ZnCuPS4 (I-4, tetragonal) was studied in r²SCAN, where its net magnetization equals 0.00 Bohr magnetons per atom.
Within GGA-PBE, LaBi2O4I (P4/mmm) is found to have a net magnetization of 0.00 Bohr magnetons per atom.
KH4BO4 (I-4) was studied in r²SCAN, where its calculated energy gap equals 6.02 eV.
Rb2MgSiS4 (C2) was studied in r²SCAN+rVV10, where its formation energy equals -1.38 eV per atom.
Within r²SCAN, Co3CaO5 (Cmcm, orthorhombic) is found to have a calculated lowest direct bandgap of 1.25 eV.
Within r²SCAN, CdLuKF6 (P-6, hexagonal) is found to have a net magnetization of 0.00 Bohr magnetons per atom.
Within r²SCAN, TaFeCsTe4 (I-4, tetragonal) is found to have a formation energy of -0.55 eV per atom.
AgAuF4 (C2/m) was studied in r²SCAN, where its average volume per atom equals 16.2 Å³/atom. Measurements on AgAuF4 (I4/mcm) find a volume of 15.12 Å³/atom (diffraction).